Calculated properties

Compound, Symmetry, Case, Method, Remark, Result, lab value
CuAu-ordered Ga0.5In0.5P, #115, -, DFT (PBEsol), without LO-TO splitting, ω_max(Γ) 337 1/cm, "Ga0.5In0.5P (alloy, F-43m): highest zone-centre phonon 372 cm⁻¹ (infrared transmission)"
CsF2O2V, #62, -, PBE+U, -, unit-cell edge length a 8.703 Å; b-axis lattice constant 7.156 Å; c-axis lattice parameter 8.425 Å, -
CaAl2Si2-type As2BaCd2, #164, -, HSE06@PBE, -, computed minimum direct energy gap 0.697 eV, "band gap 0.73 eV (powder, photoluminescence)"
ordered ZnS0.25Se0.75, #25, -, rev-vdW-DF2, -, density of states N(E) averaged over approximately EF ± 0.2 eV 0.170 states/eV per atom, -
ordered ZrS0.5SeTe0.5, #156, [1-100] axis strained uniaxially by +1%, r²SCAN+rVV10, -, density of states N(E) averaged over approximately EF ± 0.4 eV 0.336 states/eV per atom, -
ordered Hf0.5Ti0.5VO4, #44, +1.6% isotropic strain within the (001) plane, DFT-LDA, -, unit-cell edge length a 6.529 Å; b-axis lattice constant 6.600 Å; c-axis lattice parameter 5.830 Å; ρ 6.031 g/cc; avg. NN distance rNN 1.888 Å; shortest V nearest-neighbour distance 1.856 Å, -
As3Mg3V2, #155, -, DFT (PBEsol), -, volume per atom 16.8 Å^3/atom, -
Cu3LiNi3Sn, #38, "under biaxial strain of -2.4% in the (100) plane, other dimensions fixed", DFT (PBEsol), -, density of states N(E) averaged over approximately EF ± 0.2 eV 0.446 states/eV per atom; elastic strain energy 16.14 meV per atom; average of the two in-plane principal stresses (tension taken as positive) -9.395 GPa, -
CN2NbTa2, #44, -, DFT (PBE), -, volume per atom 11.8 Å^3/atom, -
arsenic selenide, #12, -, PBE+D3(BJ), -, volume per atom 22.8 Å^3/atom, volume 23.13 Å³/atom (diffraction)
cubic double perovskite CrO6Sr2W, -, -, DFT (PBEsol), -, magnetization M 0.20 μB per atom, -
rutile stannic oxide, -, -, PBE0, -, computed minimum direct energy gap 3.459 eV, "band gap 3.8 eV (rutile, powder, UV-vis-NIR diffuse reflectance)"